{"formula": "Au3PSe4", "sg": "Pmn21", "xc": "PET-MAD-S 1.6 (machine-learned potential)", "V/N [Å³/atom]": 24.4}
{"formula": "ordered Ge0.5Si0.5O2", "sg": "Cmmm", "xc": "vdW-DF", "V/N [Å³/atom]": 9.2}
{"formula": "Y2LaNi", "sg": "P4mm", "xc": "DFT (r2SCAN)", "V/N [Å³/atom]": 27.8}
{"formula": "KHSe", "sg": "R3m", "xc": "DFT (LDA)", "V/N [Å³/atom]": 22.7}
{"formula": "SrInAlGe2", "sg": "P3m1", "xc": "PET-OMAD-S (machine-learned potential)", "V/N [Å³/atom]": 24.4}
{"formula": "PtS", "sg": "P42/mmc", "xc": "GFN1-xTB (tight binding)", "remark": "doubtful: it relaxed to a cell whose proportions differ from the given one's by over 8%", "V/N [Å³/atom]": 18.6, "lab value": "volume 18.36 Å³/atom (diffraction)"}
{"formula": "CaPdAu6", "sg": "I4/mmm", "xc": "hybrid DFT (HSE06)", "V/N [Å³/atom]": 18.1}
{"formula": "MgRh2Si", "sg": "Fm-3m", "xc": "N12", "V/N [Å³/atom]": 13.2}